First-principles data

Crystal & Space group & Case & Functional & Result & expt. \\
\hline
MgO & #223 & - & DFT (PBEsol) & B_0 99 GPa & MgO (periclase, Fm-3m): bulk modulus = 163 GPa \\
AgInTe2 & #122 & - & r2SCAN meta-GGA & formation energy from the elements -0.37 eV/atom & formation enthalpy = -115 kJ/mol, or -0.298 eV per atom (at 298 K, by electromotive force measurements) \\
Mg2Zn3Se2Te3 & #160 & - & DFT (PBEsol) & atomic volume 27.5 Å^3/atom & - \\
Na3LuCl6 & #146 & - & HSE06 hybrid DFT & minimum optical phonon frequency ω_min at the Γ point (imaginary modes negative) 74.72 cm^-1 & - \\
ZnInGaSeS2Te & #1 & - & WC & formation energy from the elements -0.57 eV/atom & - \\
RaS2 & #15 & ε_biax = +0.8% in the (001) plane & HSE06 hybrid DFT & calculated smallest valence-to-conduction band gap at the same k-point 2.903 eV; strain energy 0.604 meV atom⁻¹; mean in-plane stress (negative in compression) 0.382 GPa & - \\
Li2AlGaS3Se & #1 & - & r2SCAN meta-GGA & average high-frequency dielectric constant 4.458; long-wavelength index of refraction (isotropic average) 2.111 & - \\
PbCd2Se2S & #8 & - & r2SCAN meta-GGA & average high-frequency dielectric constant 6.390; long-wavelength index of refraction (isotropic average) 2.528 & - \\